Crystal  Symmetry  Case  Method  Remark  Result  experiment
CuTe  -  P_{Te} in a sheet, dopant: P, 6.25%  DFT (LDA)  -  mean density of states in a window of roughly ±0.4 eV centred on EF 0.336 states/eV per atom  -
TaNbN  P31m  Nb_{Ta}[0], 27 atoms per supercell  DFT-PBEsol  -  mean density of states in a window of roughly ±0.4 eV centred on EF 0.405 states/eV per atom  -
ordered BiSbSe0.5Te2.5  P2/m  -  PBE+D3(BJ)  -  mean interlayer spacing ⟨d⟩ 10.04 Å  -
ordered GaSe0.5S0.5  R3m  two-dimensional structure, 1-layer slab  PBE+D3  doubtful  electron affinity χ 3.80 eV  -
Hg3STe2  P3m1  -  DFT-HSE06  -  computed HOMO-LUMO gap 0.000 eV  -
PdNiGe2(100) surface  Pmn2_1  3.5-Å-thick slab  DFT-PBE  -  vacuum work function 4.74 eV  -
ordered Hg0.25Zn0.75S  P3m1  Au_{Zn} (site 5 of 6), dopant: Au, 16.7%  DFT-PBEsol  -  computed HOMO-LUMO gap 0.000 eV  -
In2Ga3AlSb6  P3m1  Ge_{Sb} (site 6 of 6), 1 out of 18  PBEsol+D3(BJ)  -  computed HOMO-LUMO gap 0.000 eV  -
Heusler LiAg2Sn  -  v_{Sn}[0], 32-atom simulation cell, with respect to the elemental phases  MACE-MPA-0 (machine-learned potential)  -  ΔEf 1.28 eV  -
In3Al2GaP3As3  P31m  -  PET-OMat-S (machine-learned potential)  -  modulus of rigidity (Hill average) 32.31 GPa; polycrystalline Young's modulus (Hill) 82.24 GPa; maximum zone-centre vibrational frequency of the computational cell 357.4 1/cm; alloy formation enthalpy from the P3m1 parent compounds InGaPAs and InAlPAs 0.507 meV/atom; Poisson's ratio from the Hill-averaged bulk and shear moduli 0.273; empirically estimated Vickers hardness 4.878 GPa  -
GeBi2Te4  R-3m  Sb substituting for Te (3-fold site), 1 in 16  r2SCAN+rVV10  -  unit-cell edge length a 4.319 Å; c-axis lattice parameter 41.69 Å; average bond length at the dopant site (3 nearest neighbors) 3.004 Å; relative change in mean atomic volume -1.627 %  -
TiWO5(100) surface  Pmn2_1  3.8-Å-thick slab  DFT-PBE  -  computed min. direct gap 2.705 eV  -
PbSnTe2  Cmmm  v_{Te}[0] (next to 2 Pb and 4 Sn), -1% equibiaxial strain in (110) ∥ cubic {100}, supercell size: 32 atoms, pure elemental reservoirs  DFT-PBE  doubtful: it includes the strain energy of another functional's geometry  ΔEf 1.82 eV  -
Al2O3(11-20) surface  R-3  4.8-Å-thick slab  MACE-MPA-0 (machine-learned potential)  -  specific surface energy 1.34 J/m^2  Al2O3 (phase not stated): mean surface energy = 0.905 J/m² (face)
ordered PbTe0.125S0.125Se0.75  P2/m  -  DFT-r2SCAN  doubtful  reciprocal of the direction-averaged inverse hole effective mass 0.133 m_e  -
tungstenite (WS2)  P6_3/mmc  two-dimensional structure, 1-layer slab  HSE06@PBE  -  electron affinity χ 3.46 eV  WS2 (R3m): electron affinity = 3.62 eV (film, 1 layer, inverse photoemission with UPS)
ordered Mg0.5Cd0.5In2O4  F-43m  -  DFT-PBE  -  εs 10.6  -
In2Ga2SSe3  Cm  sheet, 2 layers  PBE0@PBE  doubtful  ionization potential (IP) 6.38 eV  -
LuScSbBi  R3m  Li_{i}[0], 28-atom simulation cell, with respect to the elemental phases  DFT-PBE  doubtful  ΔEf 0.18 eV  -
W2NbCrN4  P3m1  S_{N} (site 6 of 8), dopant: S, 12.5%  DFT (LDA)  -  mean density of states in a window of roughly ±0.4 eV centred on EF 0.519 states/eV per atom  -
HfZrTiN3  I4mm  -  PET-OMat-S (machine-learned potential)  -  formation energy from the elements -1.78 eV atom⁻¹  -
ordered In0.5Ga0.5Se  C2/m  -  PET-OMat-S+D3(BJ) (machine-learned potential)  -  modulus of rigidity (Hill average) 15.41 GPa; polycrystalline Young's modulus (Hill) 38.42 GPa; Poisson's ratio from the Hill-averaged bulk and shear moduli 0.246  -
rock-salt CsCl  Fm-3m  Te_{Cl}, 1 out of 16  DFT-PBE  -  net magnetic moment of the simulation cell (spin only) 0.997 Bohr magnetons; maximum local spin moment 0.424 Bohr magnetons  -
1T-SnSe2  P-3m1  sheet, 2 layers  HSEsol  -  computed min. direct gap 1.528 eV  bulk SnSe2 (CdI2 type, P-3m1): smallest direct gap = 1.97 eV (single crystal, 77 K, allowed direct transitions, optical absorption edge)